Computed values

SevenNet-0 (machine-learned potential) run on rutile MgF2 finished: V/N = 11 A^3/atom; vs lab value: volume 10.73 Å³/atom (diffraction)
DFT (r2SCAN) run on NbV2MoS6 (No. 146) (remark: doubtful: it relaxed to a cell whose proportions differ from the given one's by over 8%) finished: density of states within about 0.2 eV of the Fermi energy = 0.692 states/eV per atom, spin polarization around the Fermi energy = 19.61 %, maximum local spin moment = 1.917 μ_B
EAM (force field) run on TiCoAgAl (No. 99) (remark: doubtful: it relaxed to a cell whose proportions differ from the given one's by over 8%; without LO-TO splitting) finished: maximum zone-center phonon frequency (no LO-TO splitting) = 277 cm^-1
MS2 run on Ag2V3S6Te (No. 189), uniaxial ε_[1-100] = +2.4%, ε_⊥ = 0 finished: density of states within about 0.4 eV of the Fermi energy = 0.465 states/eV per atom
DFT (r2SCAN) run on Ru2Pt (P63/mmc), on the lattice of Ru2Ni finished: calculated VBM–CBM gap = 0.0 eV
DFT (PBEsol) run on 4H-SiC (P63mc), started as P63mc finished: energy difference ΔE with respect to the P3m1 phase = -1.20 meV atom⁻¹
WC run on CoCu2Ga (P4mm), on the lattice of CoCu2Al finished: calculated VBM–CBM gap = 0.0 eV
MS2 run on MoSe2, nanosheet finished: ionization potential (IP) = 5.5 eV
WC run on YScO3 (R-3c) (remark: doubtful: it includes the strain energy of another functional's geometry) finished: formation enthalpy = -3.5 eV per atom
DFT (PBE) run on ordered Sc0.5In0.5N (No. 123), uniaxially strained by +2% along [001] finished: energy relative to the unstrained structure = 3.076 meV atom⁻¹, longitudinal stress in uniaxial tension (+) or compression (−) = 3.744 GPa
DFT (PBE) run on CoAuCu2Sn4 (No. 156), uniaxially strained by -3% along [11-20] finished: mean transverse normal strain = 1.098 %
DFT (PBE) run on G-phase Sc6Ni16Ge7 finished: maximum local spin moment = 0.000 μ_B
DFT (PBEsol) run on Sc2AgCuCl8 (No. 81), +4.5% (110) biaxial strain finished: electron band mass = 0.95 mₑ
r2SCAN+D4 run on wurtzite MgO (P63mc), +5.4% shear strain between [1-100] and [0001] finished: ε_s = 6; vs lab value: unstrained MgO (phase not stated): static permittivity 9.6 (single crystal, 77 K)
HSE06@PBE run on AgBr (No. 225), with the lattice vectors of AgCl finished: calculated minimum direct energy gap = 4.118 eV; vs lab value: unstrained AgBr (phase not stated): smallest direct gap 4.44 eV (4.2 K, exciton peak plus binding energy, optical absorption)
DFT (LDA) run on MgCd2Zn3O6 (No. 8), +3.6% biaxial strain parallel to (100), zero out-of-plane strain finished: electron band mass = 0.09 mₑ